crystal, space group, system, method, remark, result, expt.
SrCaO2, R-3m, -, r²SCAN, -, average electron effective mass 0.54 mₑ, -
Hg₂Zn₂SeTe₃, "Pm, no. 6", "under biaxial strain of +2% in the (001) plane, other dimensions fixed", Stillinger-Weber (force field), -, E_strain 8.375 meV atom⁻¹; average in-plane stress (σxx + σyy)/2 (tensile > 0) 2.219 GPa, -
Si2GeO6, C222, -, SevenNet-0 (machine-learned potential), -, atomic volume 14.9 A^3/atom, -
BaIr2B2, I4/mmm, -, PBE, -, ρλ along the c-axis 41.07 10⁻¹⁶ Ω m², -
Ba₄As₃, "I-43d, no. 220", -1.5% [001] uniaxial strain, PBE+D4, -, density of electronic states g(E) within roughly 0.4 eV on either side of the Fermi level 0.657 states/eV per atom; E_strain 1.421 meV atom⁻¹; uniaxial stress σ (positive in tension) -0.885 GPa, -
Ti₃C₂Si MAX phase, -, "biaxial ε∥ = +1.5%, (0001) plane", CHGNet 0.3.0 (machine-learned potential), -, E_strain 4.264 meV atom⁻¹; average in-plane stress (σxx + σyy)/2 (tensile > 0) 3.485 GPa, -
Re₂WMoTe₈, "Pm, no. 6", -, PET-OMat-S (machine-learned potential), doubtful: it includes the strain energy of another functional's geometry, formation enthalpy -0.07 eV atom⁻¹, -
rock-salt PbSe, Fm-3m, -, PBEsol, -, longitudinal sound velocity vl (polycrystalline) 3.348 km s⁻¹; transverse wave speed cT in a polycrystalline solid 1.894 km s⁻¹; Debye temperature from elastic wave velocities 205.8 K, "longitudinal speed of sound = 3.22 km/s (NaCl type), transverse speed of sound = 1760 m/s (NaCl type), Debye temperature = 153 K (rock salt, ceramic, calorimetric, low-temperature heat capacity)"